First-principles data

NbW3Mo2(010) surface [Imma, no. 74], 9.5 Å slab; optB88-vdW; density of states within about 0.2 eV of the Fermi level 0.878 states/eV per atom
Sr2Ca2In2N(110) surface [I4_1/amd, no. 141], 3.6 Å slab; HSE06; density of states within about 0.2 eV of the Fermi level 0.715 states/eV per atom
InGa5AlSb7 [Cm, no. 8], small pair separation; r2SCAN; calculated widest gap near the Fermi level 0.441 eV; calculated gap between filled and empty levels 0.441 eV
Zr5Se2S2 [C2/m, no. 12]; AM05 (remark: doubtful: it includes the strain energy of another functional's geometry); energy of mixing from Zr5Se4 and Zr5S4 in the I4/m structure -4.315 meV/atom
GeCr2VSe6 [R3, no. 146]; HSE06; largest spin moment on one atom 3.088 μB
GaAl2N3 [Cc, no. 9]; r2SCAN; onset of strong absorption (10 per μm) 5.074 eV; reflectance at 589 nm 13.83 %; refractive index at 589 nm 2.184; extinction coefficient at 589 nm 0.000; refractive index at 193 nm 2.914; extinction coefficient at 193 nm 0.642; vs lab value: GaAl2N3 (alloy, P63mc): refractive index = 2.174 (film, in the basal plane, prism coupling at 632.8 nm)
Mg3VRh4 [P4/mmm], (110) surface, 10.8 Å film; PBEsol; net moment 0.00 μB/atom
Pt3Ni2Al(010) surface [Cmmm, no. 65], 11.6 Å slab; r2SCAN (remark: doubtful); surface energy 2.06 J/m2
Rb4NiO4(010) surface [C2/m, no. 12], 12.7 Å slab; r²SCAN+rVV10; ionization energy 3.30 eV
TaPt4Se7Te3 [P3m1, no. 156], P substitutional on Se (P_Se) (site 5 of 7), on 1 of 21 sublattice sites; r²SCAN+D3(BJ); density of states within about 0.4 eV of the Fermi level 0.333 states/eV per atom
MnFe2PdNi2(110) surface [P4/mmm, no. 123], 5.5 Å slab; BEEF-vdW; density of states within about 0.2 eV of the Fermi level 0.776 states/eV per atom; spin polarisation near the Fermi level -58.14 %; largest spin moment on one atom 3.907 μB
YCu4Ga6 [P-6m2, no. 187], Ge substitutional on Ga (Ge_Ga) (12-fold site), on 1 of 18 sublattice sites; MS0 (remark: doubtful: it includes the strain energy of another functional's geometry); substitution energy 0.55 eV
La3Cu2Zn7(100) surface [C2/m, no. 12], 4.4 Å slab; r2SCAN; mean distance to the nearest neighbour 2.638 Å; distance between the film's outermost nuclei 3.119 Å; shortest distance between two atoms 2.453 Å
MoNi5(10-10) surface [P-62m, no. 189], 15.1 Å slab; mBEEF; density of states within about 0.2 eV of the Fermi level 1.146 states/eV per atom
K2CuCoH6 [P-3m1], (11-20) surface, 5.6 Å film; r2SCAN; surface energy 0.39 J/m2
Fe2Co(10-10) surface [P-3m1, no. 164], 10.3 Å slab; PBEsol; calculated band gap 0.00 eV
Mg2ZrTi, (110) film, about 8 Å thick; PBEsol; work function 3.63 eV
CsH2N [P1, no. 1], neutral Cs vacancy (V_Cs), supercell of 52 atoms; PBEsol; calculated widest gap near the Fermi level 1.879 eV; calculated gap between filled and empty levels 0.000 eV
Cd2HgS2Te(100) surface [I-4m2, no. 119], 6.5 Å slab; r2SCAN; calculated smallest direct gap 1.155 eV
HfZr3Zn2In5 [Pm, no. 6]; rVV10 (remark: doubtful: it includes the strain energy of another functional's geometry); energy of formation -0.21 eV/atom
LaCrF6 [Fm-3m, no. 225], neutral Cr-on-La antisite (Cr_La), supercell of 32 atoms; LDA (remark: doubtful); net spin moment of the cell 9 μB; largest spin moment on one atom 3.015 μB
Ba4SnTe3S12 [Pm, no. 6]; HSE06; onset of strong absorption (10 per μm) 2.526 eV
NbV6Mo2, (001)-cut slab, thickness t ≈ 9 Å (ordered-cell indices), Cr substitution at the outermost V sites; vdW-DF-cx; work function 3.70 eV
HfZrSSe3, 2D sheet; r²SCAN+D3(BJ)-ATM; ionization energy 6.08 eV
Cu2HgSnTe4 [I-42m, no. 121], Sc substitutional on Sn (Sc_Sn), on 1 of 4 sublattice sites; HSE06 (remark: doubtful: it includes the strain energy of another functional's geometry); substitution energy -1.63 eV
CaH12O6Cl2 [P321]; HSE06; calculated widest gap near the Fermi level 6.653 eV; calculated gap between filled and empty levels 6.653 eV
GaTaO4 [Pnc2, no. 30], neutral Ta vacancy (V_Ta), supercell of 24 atoms; DD-r²SCANH (remark: doubtful); calculated widest gap near the Fermi level 2.422 eV; vs lab value: undoped GaTaO4 (P2/c): band gap = 4.61 eV (powder, diffuse reflectance)
Y2ZrIr3(10-10) surface [P6_3/mmc, no. 194], 14.6 Å slab; PBEsol; work function 3.55 eV
InSb-IV [Cmcm, no. 63], Ca substitutional on In (Ca_In) (site 2 of 2), 16.7% Ca doping; PBEsol; density of states within about 0.4 eV of the Fermi level 0.380 states/eV per atom
Mg4In4Sn(001) surface [I4/mmm, no. 139], 8.8 Å slab; HSE06; work function 3.91 eV
Mg2La3In(101) surface [P4/mmm, no. 123], 14.8 Å slab; r2SCAN; density of states within about 0.2 eV of the Fermi level 1.020 states/eV per atom
ZrNbFe2AsP [Pmn21]; HSE03; density of states within about 0.4 eV of the Fermi level 0.487 states/eV per atom